Calculated properties

HLE17 run on MoSSe (space group Pmma), sheet, 2 layers finished: theoretical band gap = 1.30 eV; vs measured: MoSSe (Janus 1H monolayer, P3m1): optical gap = 1.75 eV (monolayer, 77 K, photoluminescence)
r²SCAN run on tetragonal Al₂NbPt₃ (110) (space group #123), film 8.0 angstroms in thickness finished: theoretical band gap = 0.00 eV
r²SCAN run on BaCuMnSe3 (space group Cmcm) finished: theoretical band gap = 0.00 eV
HISS run on tetragonal AlAu₅Zn₄ (110) (space group #123), film 6.7 angstroms in thickness finished: theoretical band gap = 0.00 eV
HSE06 run on orthorhombic CdS₂SeZn₂ (space group #36) finished: theoretical band gap = 2.57 eV
PBEsol run on cubic AlIr₂Zn (110) (space group #225), film 6.3 angstroms in thickness finished: theoretical band gap = 0.00 eV
r²SCAN run on orthorhombic Cu₂Sc₂Sn (110) (space group #65), film 15.8 angstroms in thickness finished: theoretical band gap = 0.00 eV
HSE06 run on tetragonal GaInSrZn₂ (100) (space group #107), film 4.4 angstroms in thickness finished: theoretical band gap = 0.00 eV
HSE06 run on hexagonal CLiNaO₃ (space group #194) finished: theoretical band gap = 4.78 eV
HSE06 run on orthorhombic Cu₂Li₃Ni₇ (space group #25) finished: theoretical band gap = 0.00 eV
HSE03 run on rhombohedral CdInPS (11-20) (space group #160), film 8.3 angstroms in thickness finished: theoretical band gap = 2.15 eV
HSE06 run on Ga₂Y₃Zn, (110)-oriented slab, roughly 10 Å in thickness, outermost Ga sites occupied by Sn finished: theoretical band gap = 0.00 eV
SOGGA run on orthorhombic CoNi₅Zn₆ (010) (space group #65), film 11.6 angstroms in thickness finished: theoretical band gap = 0.00 eV
GLLB-SC run on orthorhombic Cl₃LiZn (space group #36), freestanding sheet, number of layers: 1 finished: theoretical band gap = 7.76 eV
WC run on monoclinic Pb₃SSe₂ (100) (space group #11), film 14.8 angstroms in thickness finished: theoretical band gap = 0.68 eV
mBEEF run on hexagonal SnTe (10-10) (space group #194), film 11.2 angstroms in thickness finished: theoretical band gap = 0.00 eV; vs measured: bulk SnTe (rock-salt, Fm-3m): band gap = 0.3 eV (0 K, direct)
HSE06 run on Co3Ni (space group Pm-3m) finished: theoretical band gap = 0.00 eV
HISS run on GaRuSr, (101)-oriented slab, roughly 8 angstroms thick, using the ordered phase's crystallographic axes, outermost gallium atoms replaced by germanium finished: theoretical band gap = 0.00 eV
HSE12 run on orthorhombic InNi₂Te (space group #57) finished: theoretical band gap = 0.00 eV
BEEF-vdW run on monoclinic Au₅Ga₂Ge₂ (110) (space group #12), film 10.5 angstroms in thickness finished: theoretical band gap = 0.00 eV
HSE06 run on orthorhombic IO₂PbSb (space group #63) finished: theoretical band gap = 2.51 eV; vs measured: IO2PbSb (alloy, I4/mmm): band gap = 2.48 eV (UV/Vis diffuse reflectance)
PBEsol run on orthorhombic InNY₂ (001) (space group #63), film 9.6 angstroms in thickness finished: theoretical band gap = 0.00 eV
TPSS run on orthorhombic Ge₄Nb₃Ti₂Zr (space group #38) finished: theoretical band gap = 0.00 eV
HSE06 run on rhombohedral C₂Ta₂V (11-20) (space group #166), film 6.1 angstroms in thickness finished: theoretical band gap = 0.00 eV
HSE06 run on rhombohedral AlAs₂Ga₄P₃ (11-20) (space group #160), film 5.9 angstroms in thickness finished: theoretical band gap = 1.01 eV
r²SCAN run on TaNbCrRu (space group P4mm), (110) surface, 8.7 Å film finished: theoretical band gap = 0.00 eV
HSE06 run on ScGe, (001) film, about 10 Å thick, with Lu for the outermost Sc finished: theoretical band gap = 0.00 eV
PBEsol run on tetragonal Al₂Cu₄Y (101) (space group #139), film 11.9 angstroms in thickness finished: theoretical band gap = 0.00 eV
HSE12 run on BaSr2CaO4 (space group P4/mmm) finished: theoretical band gap = 4.28 eV
HISS run on monoclinic Sb₂Ti₈Zn (001) (space group #12), film 19.1 angstroms in thickness finished: theoretical band gap = 0.00 eV
HISS run on rhombohedral Ni₂Se₃ (10-11) (space group #167), film 7.5 angstroms in thickness finished: theoretical band gap = 0.00 eV
HSE06 run on triclinic GeSe₁₂Si₃Sn₂ (space group #1) finished: theoretical band gap = 2.19 eV